First-principles data

Formula  Space group  lab value  Functional  Result
BaZnSnS4 (barium zinc tin sulfide)  Ama2, No. 40  BaZnSnS4 (orthorhombic, Fdd2): band gap 3.25 eV  r²SCAN+rVV10  calculated direct band gap 2.69 eV
HgGaAlSiAs4  I-4, No. 82  -  HSE06 hybrid DFT  calculated direct band gap 0.92 eV
K2NaAlH2F4  I4/mmm, No. 139  -  HSE06 hybrid DFT  calculated direct band gap 7.57 eV
Bi12TiO20  I23  band gap 3.1 eV (optical absorption edge), density 9.1 g/cm³ (sillenite, single crystal, pycnometry)  HSE06 hybrid DFT  calculated direct band gap 4.00 eV; bandgap calculated with spin–orbit coupling (SOC) 3.30 eV; ρ 8.90 g/cm^3; E_hull (compound itself excluded from the hull) 0 meV per atom
Ba3SiTe5  Pnma, No. 62  -  HSE06 hybrid DFT  calculated direct band gap 1.89 eV
MgAs2O6  P-31m, No. 162  -  HSE06 hybrid DFT  calculated direct band gap 5.41 eV
AlAsS  P213  -  HSE06 hybrid DFT  calculated direct band gap 2.46 eV; bandgap calculated with spin–orbit coupling (SOC) 1.96 eV
SrCo(SO4)2  R-3, No. 148  -  r²SCAN+U  calculated direct band gap 3.87 eV
YTa7O19 (yttrium tantalum oxide)  Pm, No. 6  -  HSE06 hybrid DFT  calculated direct band gap 4.51 eV; ρ 7.67 g/cm^3; E_hull (compound itself excluded from the hull) 10 meV per atom
ZrGeO4  I41/a  -  HSE06 hybrid DFT  calculated direct band gap 5.93 eV
Y2SeS2  P-3m1, No. 164  -  HSE06 hybrid DFT  calculated direct band gap 2.96 eV; bandgap calculated with spin–orbit coupling (SOC) 2.64 eV
Mo2SiTeSe5  P2  -  HSE06 hybrid DFT  calculated direct band gap 1.79 eV; bandgap calculated with spin–orbit coupling (SOC) 1.61 eV
Sr3WO6 (strontium tungsten oxide)  P21/c, No. 14  -  HSE06 hybrid DFT  calculated direct band gap 4.74 eV
Al2TeO6  P42/mnm, No. 136  -  HSE06 hybrid DFT  calculated direct band gap 4.23 eV
HgTaO3 (mercury tantalum oxide)  I4122, No. 98  -  HSE06 hybrid DFT  calculated direct band gap 4.39 eV
W2SiSe4S2  P-3m1, No. 164  -  HSE06 hybrid DFT  calculated direct band gap 1.71 eV
TlGeTaO5  Pnma, No. 62  -  HSE06 hybrid DFT  calculated direct band gap 4.30 eV; bandgap calculated with spin–orbit coupling (SOC) 4.01 eV
GaTeCl  Pnnm, No. 58  GaTeCl (phase not stated): density 4.17 g/cm³  HSE06+D3  calculated direct band gap 3.17 eV; ρ 4.65 g/cm^3; E_hull (compound itself excluded from the hull) -44 meV per atom
Cs2PbO3  Cmcm  -  HSE06+D3  calculated direct band gap 3.09 eV; ρ 6.68 g/cm^3; E_hull (compound itself excluded from the hull) -67 meV per atom
BaMgHgSb2 (barium magnesium mercury antimonide)  P3m1, No. 156  -  HSE06+D3  calculated direct band gap 0.15 eV; ρ 6.63 g/cm^3; E_hull (compound itself excluded from the hull) 6 meV per atom
FeNbO4 (iron niobium oxide)  Pbcn, No. 60  FeNbO4 (phase not stated): optical gap 2.05 eV (indirect, photoelectrolysis quantum efficiency); FeNbO4 (alloy, Pbcn): band gap 2.08 eV (photoelectrochemical spectral response)  r²SCAN+U  calculated direct band gap 2.65 eV; bandgap calculated with spin–orbit coupling (SOC) 2.54 eV
Rb2ZnAlAs2Br  Cmme  -  HSE06 hybrid DFT  calculated direct band gap 1.54 eV
Ca2AlVO6 (calcium aluminum vanadium oxide)  P21/c, No. 14  -  HSE06 hybrid DFT  calculated direct band gap 3.05 eV
CuMg3O4 (copper magnesium oxide)  I4/mmm, No. 139  -  r²SCAN+U  calculated direct band gap 1.11 eV
Li2CuVSe4 (lithium copper vanadium selenide)  P-42m, No. 111  -  HSE06 hybrid DFT  calculated direct band gap 2.28 eV
Na2PdH4  I4/mmm  -  HSE06 hybrid DFT  calculated direct band gap 3.45 eV
HgSb2 (mercury antimonide)  Pna21, No. 33  -  HSE06 hybrid DFT  calculated direct band gap 0.57 eV
antipolar orthorhombic ZrO2  -  ZrO2 (monoclinic, P21/c): smallest direct gap 5.3 eV (electron energy loss spectroscopy)  HSE06 hybrid DFT  calculated direct band gap 5.17 eV
CsHgSb (cesium mercury antimonide)  Cmcm, No. 63  -  HSE06 hybrid DFT  calculated direct band gap 1.36 eV; bandgap calculated with spin–orbit coupling (SOC) 0.88 eV
monoclinic Rb2MoO4  -  -  HSE06 hybrid DFT  calculated direct band gap 6.10 eV; bandgap calculated with spin–orbit coupling (SOC) 5.97 eV
CuFeTeSe  Pmm2  -  HSE06 hybrid DFT  calculated direct band gap 0.98 eV
PdWO4 (palladium tungsten oxide)  Pnma, No. 62  -  r²SCAN+U  calculated direct band gap 1.72 eV